Simulation summary

SrPbZr2O6 (space group I-42m) / MACE-MPA-0 (machine-learned potential) / volume 15 Å³ per atom
MgGeAs2 (space group I-42d) / r2SCAN+D3(BJ) / hole mass (harmonic mean over directions) 0.199 m_e / shear modulus (Hill average) 29.57 GPa / Young's modulus (Hill average) 76.70 GPa / elastic constant C11 95.72 GPa / elastic constant C12 46.92 GPa
In8P7As (space group R3) / r2SCAN+D3(BJ) (remark: doubtful: it includes the strain energy of another functional's geometry) / formation energy -0.2 eV per atom
HfZrS4 (space group C2/m) / PET-MAD-S 1.6+D3(BJ) (machine-learned potential) / formation energy -1.9 eV per atom
Cs2LiVS4 (space group Fddd), uniaxial strain ε = -1.2% along [010] / MACE-MPA-0 (machine-learned potential) / energy relative to the unstrained cell 0.267 meV/atom / uniaxial stress, positive in tension -0.217 GPa
4H-Ge (space group P63/mmc) / GFN1-xTB (tight binding) / volume 24 Å³ per atom [experimental value: Ge (Fd-3m): volume 22.64 Å³/atom (298 K, diffraction)]
ThGa2 (space group P6/mmm), biaxially strained by -1.5% in the (0001) plane / PET-OMat-S (machine-learned potential) / energy relative to the unstrained cell 6.113 meV/atom / mean in-plane stress, positive in tension -2.972 GPa
Nb2SSe2Te (space group P3m1) / rev-vdW-DF2 / volume 22 Å³ per atom
Se3MoO12 (space group P4mm) / GGA-PBEsol / density of states within about 0.4 eV of the Fermi level 0.234 states/eV per atom
Pb2HfSnO6 (space group P4/mmm) / GGA-PBEsol / theoretical smallest direct gap 2.469 eV
Mn3CoO4 (space group R-3m) / GGA-PBEsol / density 6.071 g/cm³ / mean distance to the nearest neighbour 2.128 Å / lattice constant a 3.085 Å / lattice constant c 28.66 Å / mean distance from the Co site to its 6 nearest neighbours 2.108 Å
Na2LiClBr2 (space group P3m1) / PET-MAD-S 1.6 (machine-learned potential) / shear modulus (Hill average) 12.38 GPa / Young's modulus (Hill average) 31.95 GPa / elastic constant C11 37.98 GPa / elastic constant C12 19.54 GPa / elastic constant C13 17.50 GPa / elastic constant C33 44.26 GPa